First-principles data

We ran GGA-PBEsol on C$_{2}$N$_{2}$Nb$_{3}$V (P3m1) and found that its intrinsic resistivity at 300 K is 27.0 μΩ cm.

When Al$_{2}$Ga$_{2}$LuTi$_{2}$ (Imm2) is calculated with LDA (remark: doubtful: it includes the strain energy of another functional's geometry), the ΔH$_{mix}$ relative to LuTi$_{2}$Ga$_{4}$ (I4/mmm) and LuTi$_{2}$Al$_{4}$ (I4/mmm) is -3.118 meV atom⁻¹.

We ran GGA-PBEsol on MgZrPdGa (F-43m) and found that its elastic constant C$_{44}$ is 63.25 GPa, its direction-averaged ω$_{p}$ is 4.784 eV, its ρ × λ (directional average) is 13.64 10⁻¹⁶ Ω m², its polycrystalline Poisson's ratio ν (Hill average) is 0.355, its longitudinal wave speed c$_{L}$ in a polycrystal is 4.828 km s⁻¹ and its isotropic aggregate V$_{S}$ is 2.291 km s⁻¹.

We ran r²SCAN on K$_{2}$O$_{6}$RuTa (Fm$\bar{3}$m) (remark: not the ground state) and found that its spin polarization near the Fermi level is 51.36 % and its largest atomic spin magnetic moment is 1.858 μB.

When Al$_{2}$In$_{3}$NP$_{4}$ (Imm2) is calculated with GFN1-xTB (tight binding), the Hill shear modulus is 29.97 GPa, the polycrystalline Young's modulus (Hill) is 78.45 GPa, the polycrystalline Poisson's ratio ν (Hill average) is 0.309, the theoretical Vickers hardness (H$_{v}$, empirical model) is 4.526 GPa, the longitudinal wave speed c$_{L}$ in a polycrystal is 5.181 km s⁻¹ and the isotropic aggregate V$_{S}$ is 2.726 km s⁻¹.

When Ge$_{4}$Se$_{4}$SnTe (R3m) is calculated with HISS, the computed bandgap energy is 0.48 eV.

We ran PBEsol+DMFT on CGa$_{2}$Nb$_{6}$ (P4/mmm) and found that its largest paramagnetic-state d-shell local moment at long times is 0.114 μB, its largest instantaneous d-shell magnetic moment is 1.725 μB and its effective mass enhancement is 1.111.

When Cd$_{2}$Pb$_{2}$S$_{3}$Te (R3m) is calculated with GGA-PBEsol, the V/N is 31.8 Å³ per atom.

We ran PET-MAD-S 1.6 (machine-learned potential) on MoN$_{2}$Zn (P6$_{3}$mc) ((10$\bar{1}$0)-plane biaxial strain: +1%) and found that its strain energy is 3.569 meV atom⁻¹ and its ⟨σ$_{∥}$⟩ (tension positive) is 5.555 GPa.

We ran HSE on Ru4CuPtAl6 (C2/m) and found that its V/N is 13.2 Å³ per atom.

When Cd$_{2}$K$_{2}$OSe$_{2}$ (C2/m) ((010)-plane biaxial strain: -3%) is calculated with SevenNet-0 (machine-learned potential) (remark: without LO-TO splitting), the top zone-centre optical mode is 505 cm^-1.

When IrSiV (F$\bar{4}$3m) is calculated with r²SCAN, the cell parameter a is 5.717 angstrom, the mass density is 9.643 g/cm3 and the ⟨d$_{NN}$⟩ is 2.475 angstrom.

When Ta2Ti3C2N3 (P-6m2) is calculated with MACE-MPA-0 (machine-learned potential), the Hill shear modulus is 94.20 GPa, the polycrystalline Young's modulus (Hill) is 254.7 GPa, the elastic constant C$_{11}$ is 510.0 GPa, the elastic constant C$_{12}$ is 197.9 GPa, the elastic constant C$_{13}$ is 137.8 GPa and the elastic constant C$_{33}$ is 614.3 GPa.

We ran HSE12s on AlMgNi$_{2}$ (P4/mmm) (+1.5% [110] uniaxial strain) and found that its V/N is 12.8 Å³ per atom.

When unstrained C4CdHgN4S4 (I-4) is measured, the refractive index is 1.792 (at 530 nm, along c, 300 K). We ran r²SCAN on C$_{4}$CdHgN$_{4}$S$_{4}$ (I$\bar{4}$) (uniaxial [100] strain of +3%, laterally clamped) and found that its lowest zone-center optical phonon frequency (negative if imaginary) is 28.76 cm^-1, its direction-averaged optical dielectric constant is 3.352 and its long-wavelength index of refraction (isotropic average) is 1.831.

When AuKSe$_{2}$ (P4/mbm) is calculated with DSH, the computed bandgap energy is 1.97 eV.

We ran HSE on BGaInP$_{3}$ (P3m1) ((0001)-plane biaxial strain: -1%) and found that its computed bandgap energy is 0.97 eV.

When Hf2N2O (I4/mmm) is calculated with PET-MAD-S 1.6 (machine-learned potential), the V/N is 17.4 Å³ per atom.

In experiments on unstrained C (R-3m), the volume is 8.74 Å³/atom (diffraction). When rhombohedral graphite (C) (R$\bar{3}$m) ((0001)-plane biaxial strain: -3.6%) is calculated with vdW-DF3-opt2, the V/N is 8.0 Å³ per atom.

We ran r²SCAN on GaIn$_{2}$N$_{5}$Y$_{2}$ (R$\bar{3}$m) and found that its lowest zone-center optical phonon frequency (negative if imaginary) is 54.32 cm^-1.

When NbP$_{4}$TaW$_{2}$ (P$\bar{6}$m2) is calculated with r²SCAN, the formation enthalpy is -0.74 eV/atom.

We ran HISS on Ga2Se2Te (Immm) (remark: doubtful) and found that its electronic density of states near the Fermi level (within about 0.2 eV) is 0.153 states/eV per atom.

We ran LDA on AlISe (C2/m) and found that its lowest zone-center optical phonon frequency (negative if imaginary) is 30.04 cm^-1.

When AlBa$_{2}$Si (Amm2) is calculated with HSE, the electronic density of states near the Fermi level (within about 0.2 eV) is 0.502 states/eV per atom and the Fermi velocity averaged over the Fermi surface is 3.737 10⁵ m/s.

We ran GGA-PBEsol on Cd$_{3}$MgSTe$_{3}$ (P3m1) and found that its Debye temperature from elastic constants is 174.4 K.

When Br$_{3}$CaIK$_{2}$ (Cm) is calculated with HSE, the computed bandgap energy is 4.51 eV.

When Ge$_{2}$Ta (P6$_{4}$22) (lattice parameters set to TaSi$_{2}$ values) is calculated with HSE (remark: without LO-TO splitting), the top zone-centre optical mode is 300 cm^-1.

We ran r²SCAN on FePTe (P2$_{1}$/c) and found that its lowest zone-center optical phonon frequency (negative if imaginary) is 113.7 cm^-1.

We ran PET-OMAD-S (machine-learned potential) on Cu$_{2}$HgSeSiTe$_{3}$ (Cm) (remark: without LO-TO splitting) and found that its top zone-centre optical mode is 364 cm^-1.

We ran B1WC on CsK$_{3}$Se$_{2}$ (P$\bar{4}$m2) and found that its computed lowest direct band-gap energy E$_{dir}$ is 2.935 eV.

When Mo (Im-3m) (-1.6% biaxial strain in the (110) plane) is calculated with HSE, the electronic density of states near the Fermi level (within about 0.2 eV) is 0.446 states/eV per atom and the Fermi velocity averaged over the Fermi surface is 9.811 10⁵ m/s.

In experiments on unstrained CeO2 (fluorite, Fm-3m), the smallest direct gap is 3.37 eV (powder, diffuse reflectance). When ceria (CeO$_{2}$) (Fm$\bar{3}$m) (+1.5% biaxial (111) strain at constant perpendicular cell length) is calculated with LAK, the computed lowest direct band-gap energy E$_{dir}$ is 2.129 eV.